DFT results

PBEsol+D3 run on Ga4AsSb3 in I-42m, no. 121 finished: volume = 27 Å³/atom
r²SCAN run on Zr4CoPd in I422, no. 97 finished: volume = 19 Å³/atom
PBEsol run on FrKF2 in R-3m, no. 166 finished: volume = 23 Å³/atom
SevenNet-0+D3(BJ) (machine-learned potential) run on AgZn2InO4 in I-42m, no. 121 finished: volume = 14 Å³/atom
HSE06 run on Al2InP3 in P6322, -3.6% biaxial strain in the (10-10) plane finished: volume = 17 Å³/atom
BEEF-vdW run on TaIr5Al4 in P4/mmm, no. 123 finished: volume = 14 Å³/atom
BEEF-vdW run on BaAg2Si2 in I4/mmm, no. 139, biaxial ε∥ = +2%, (110) plane finished: volume = 23 Å³/atom
r²SCAN run on NbZr2CN2 in Imm2, no. 44 finished: volume = 12 Å³/atom
PBEsol+D3 run on Ca2AgCuP2 in P-6m2, no. 187 finished: volume = 19 Å³/atom
PET-OMAD-S (machine-learned potential) run on tin in Cmcm, no. 63 finished: volume = 38 Å³/atom; vs measured: Sn (I41/amd): volume = 27.06 Å³/atom (298 K, diffraction)
MACE-MPA-0 (machine-learned potential) run on Cs2SrS2O8 in R-3m finished: volume = 17 Å³/atom
SevenNet-0+D3(BJ) (machine-learned potential) run on Hg7Se6Te in R3m, no. 160, P = 1 GPa finished: volume = 30 Å³/atom